DFT results

Compound; Symmetry; Case; Functional; Remark; Computed band gap [eV]; expt.
diamond (carbon); -; -; DFT-PBEsol; -; 4.02; band gap = 5.4 eV (diamond, 300 K)
chalcopyrite lithium indium telluride; -; structure from r2SCAN with the rVV10 vdW correction; mTASK; -; 3.00; band gap = 1.46 eV (chalcopyrite)
orthoferrite SmFeO3; Pnma; -; hybrid DFT (HSE06); 4f levels left out; 3.62; optical gap = 2.06 eV
berndtite (tin disulfide); P-3m1; structure from r2SCAN with the rVV10 vdW correction; G₀W₀@r²SCAN, plus r²SCAN's shift by spin-orbit coupling; -; 2.59; band gap = 2.3 eV (hexagonal)
K2EuGeSe5; P21/c; -; HSE06+D3; -; 1.87; band gap = 1.84 eV (monoclinic)
orthorhombic TlHgCl3 (thallium mercury chloride); Pnma; -; hybrid DFT (HSE06); -; 4.09; band gap = 2.74 eV (single crystal, 292 K, optical absorption edge)
1T-zirconium disulfide; -; structure from r2SCAN with the rVV10 vdW correction; r²SCAN0; -; 2.57; band gap = 1.68 eV (C6, indirect)
Ta3N5; Cmcm; on the r2SCAN structure; an optimally tuned hybrid with spin-orbit coupling; -; 2.09; -
monoclinic thallium(I) telluride; C2/c; -; r²SCANh; -; 1.20; -
tetragonal cadmium diphosphide; -; -; BLYP; -; 1.33; band gap = 2.02 eV (single crystal, 293 K)
antifluorite K2Se; Fm-3m; on the r2SCAN+rVV10 structure; LAK; -; 2.56; -
phase II cesium nitrate; -; -; HSEsol; -; 5.57; -